Simulation summary

Within PBE, MnZrGe (space group P-62m) is found to have a net spin moment of 0.84 μB/atom. huntite-type dysprosium aluminoborate was studied in PBE (remark: 4f levels left out), where its calculated bandgap equals 5.57 eV. Within r2SCAN+rVV10, W3Te2S15 (space group P1) is found to have a net spin moment of 0.00 μB/atom. KAl(CO3)(OH)2 (space group Cmcm) was studied in r2SCAN+rVV10, where its net spin moment equals 0.00 μB/atom. Within r2SCAN+rVV10, Ni2Cs3I7 (space group I4/mmm) is found to have a net spin moment of 0.00 μB/atom. Within r2SCAN, MnBiBa2O6 (space group Fm-3m) is found to have a calculated bandgap of 0.00 eV. rock-salt stannous selenide (space group Fm-3m) was studied in HSE06 with spin-orbit coupling, where its calculated bandgap equals 0.21 eV. When SnSe (α, Pnma) is measured, the band gap is 0.86 eV. Within r2SCAN, NbOsRb2O6 (space group P-6m2) is found to have a maximum local moment m_max of 1.16 μB, a magnetization of 0.00 T and a ferromagnetic stabilization energy relative to the lowest competing magnetic order of -190 meV per magnetic atom. Ga6Te7I4 (space group Imm2) was studied in HSE06, where its calculated bandgap equals 1.28 eV. Within r2SCAN, TaTl3S4 (space group I-43m) is found to have a volume per atom of 29.1 Å³ per atom. In the lab, TaTl3S4 (I-43m) shows a volume of 28.20 Å³/atom (diffraction). CeB3C3 (space group Pm-3n) was studied in PBE, where its net spin moment equals 0.14 μB/atom. Within r2SCAN, MgCu4Sn (space group F-43m) is found to have a calculated bandgap of 0.00 eV.